Simulation summary

Crystal  Symmetry  Case  Functional  Volume [A^3/atom]  measured
indium cadmium fluoride (InCdF3)  Pm-3m  -  vdW-DF-cx  17.0  -
Pt-Cu-Al compound PtCu2Al  P4/mmm  -  r2SCAN  13.0  -
InGaAs2  P3m1  -  r2SCAN  25.6  -
In2Al5As4Sb3  R3m  -  LDA  26.3  -
sodium gold lead selenide (NaAuPbSe2)  P2/c  -  MACE-MPA-0 (machine-learned potential)  28.5  -
hcp hafnium  -  (10-10) biaxial strain, ε = +0.5%  r2SCAN  22.5  unstrained Hf (P63/mmc): volume 22.38 Å³/atom (diffraction)
K2Cd2SPo2  C2/m  -  PBEsol  33.9  -
ScTaO4  I41/a  -  r2SCAN+D3(BJ)-ATM  10.8  -
HgSc2Se2Te2  C2  (001) biaxial strain, ε = +3%  LDA  31.4  -
Ti-Pt-Ga compound Ti3Pt2Ga  P4/mmm  -  optB88-vdW  15.6  -
BeHg4S4Te  R3m  -  HSE06  25.3  -
Rb-Li-Bi compound Rb2LiBi  Cmcm  -  PBEsol  40.1  -
indium aluminum gallium sulfide (In2AlGaS6)  P1  -  PBEsol  23.4  -
lithium silver telluride (LiAgTe)  F-43m  -  rSCAN  24.0  -
beta-vanadium(V) oxide  -  -  HSE06+D3(BJ)  11.1  V2O5 (Pmmn): volume 12.91 Å³/atom (diffraction)
CsCaAt3  P63/mmc  -  r2SCAN  50.7  -
Al4AsSb3  P3m1  -  PET-OMat-S (machine-learned potential)  28.5  -
TiTa2SiC4  P3m1  -  HSE06  12.8  -
CuSiAsTe  R3m  -  LDA  22.7  -
Ti-Pd-Cu-In compound TiPdCuIn  F-43m  -  HISS+SOC  15.6  -
AgCd2BO4  I-42m  -  HSE06  12.5  -
potassium silver bromide (KAgBr2)  P4/nmm  -  PBEsol  31.7  -
Y6Pd2LiAg3  I4mm  -  HSE06  23.4  -
Ti2Mo2CN  Imm2  -  MACE-MPA-0 (machine-learned potential)  12.5  -